At the HSE level, L12 VPd$_{3}$ (biaxially strained by +0.8% in the (111) plane) (remark: not the ground state) shows a theoretical band gap of 0.0 eV.
At the rVV10 level, S2 Se4 Sn1 Zr2 in P3m1, trigonal shows a theoretical band gap of 0.3 eV.
At the HSE level, Ag4 Ni1 Zn3 in P4/mmm, tetragonal shows a theoretical band gap of 0.0 eV.
At the HISS level, Cu2PbTe3 in Imm2 shows a theoretical band gap of 0.0 eV.
According to OFR2, Ti2RhPtGa2 in P-6m2 has a theoretical band gap of 0.0 eV.
According to HSEsol, Ag1 Au1 La4 Mg6 in Fmm2, orthorhombic has a theoretical band gap of 0.0 eV.
According to GGA-PBEsol, Ga1 In5 Sb6 in P31m, trigonal has a theoretical band gap of 0.0 eV.
At the evGW0@r2SCAN level, ordered CdS$_{0.25}$Se$_{0.75}$ in Pm, monoclinic (biaxially strained by +1.6% in the (001) plane) shows a theoretical band gap of 1.4 eV.
According to HSE12s, GaSb in R-3m (+2% uniaxial strain along [0001]) has a theoretical band gap of 0.4 eV. In the lab, unstrained GaSb (zincblende, F-43m) shows a band gap of 0.75 eV (300 K).
At the HSE level, ordered Ga$_{0.5}$Al$_{0.5}$BAs$_{2}$ in Amm2, orthorhombic shows a theoretical band gap of 1.4 eV.
At the BEEF-vdW level, HfSn2PtS8 in C2/m shows a theoretical band gap of 0.8 eV.
According to HSE, Cd1 Cs1 P1 in P$\bar{6}$m2, hexagonal has a theoretical band gap of 0.9 eV.
According to r²SCAN, ordered PbSe$_{0.8}$Te$_{0.2}$ in R$\bar{3}$m, rhombohedral has a theoretical band gap of 0.7 eV.
According to HSE, Zr2IrNi3 in R-3m has a theoretical band gap of 0.0 eV.
According to GGA-PBEsol, Ag1 Al1 S4 Sn1 in I$\bar{4}$, tetragonal (using the AgAlSnSe$_{4}$ cell parameters) has a theoretical band gap of 1.3 eV.
According to B3PW91, Ag1 Br8 Cu1 Ga2 in C2, monoclinic (at 1.5 GPa) has a theoretical band gap of 3.7 eV.
According to AM05, Al1 Cu1 Pt1 Ru1 in Pmmm, orthorhombic has a theoretical band gap of 0.0 eV.
According to GGA-PBEsol, ordered Ge$_{0.375}$Sn$_{0.625}$ in R3m, rhombohedral has a theoretical band gap of 0.0 eV.
At the HISS level, La4 O12 Ti3 in R$\bar{3}$, rhombohedral shows a theoretical band gap of 5.3 eV. Measurements on it find an optical gap of 3.9 eV (at an unstated temperature, from a diffuse-reflectance Tauc plot, on a powder).
According to WC, ScPtCuZn in F-43m has a theoretical band gap of 0.0 eV.
According to GGA-PBEsol, TaNb2WP4 in Pmm2 has a theoretical band gap of 0.0 eV.
At the M08-SO level, ordered ZnS$_{0.4}$Se$_{0.4}$Te$_{0.2}$ in Imm2, orthorhombic shows a theoretical band gap of 3.6 eV.
According to HSE, ordered HgGe$_{0.5}$Si$_{0.5}$As$_{2}$ in I$\bar{4}$, tetragonal (ε = +2% along [001], all other strain components zero) has a theoretical band gap of 0.0 eV.
At the r2SCAN+D3(BJ) level, calcium indate in P2$_{1}$/m, monoclinic shows a theoretical band gap of 2.7 eV. Experiment gives CaIn2O4 (Pnma) a band gap of 3.2 eV (powder, approximate, RuO2-loaded photocatalyst).
At the HISS level, Hf1 N1 Zr2 in Immm, orthorhombic shows a theoretical band gap of 0.0 eV.
According to HSE06+D3, B4Se4ClF3 in Amm2 has a theoretical band gap of 3.1 eV.
According to HSE, Nb1 Zn1 in P2$_{1}$/m, monoclinic has a theoretical band gap of 0.0 eV.
According to GGA-PBEsol, ordered Mg$_{0.4}$Hg$_{0.6}$Se$_{0.6}$Te$_{0.4}$ in R3m, rhombohedral (biaxially strained by -1.5% in the (0001) plane) has a theoretical band gap of 0.0 eV.
According to r²SCAN, ordered YIn$_{0.5}$Al$_{0.5}$N$_{2}$ in P3m1, trigonal has a theoretical band gap of 1.5 eV.
According to DD-RSH-CAM, 1T-hafnium disulfide in P$\bar{3}$m1, trigonal has a theoretical band gap of 1.9 eV. Experimentally, HfS2 (P-3m1) has a band gap of 1.7 eV.
According to MS-PBEl, TaNb2C3 in P4/nmm has a theoretical band gap of 0.0 eV.
At the SCAN+rVV10 level, CsKBrI in R3m (+1% uniaxial strain along [0001]) shows a theoretical band gap of 4.3 eV.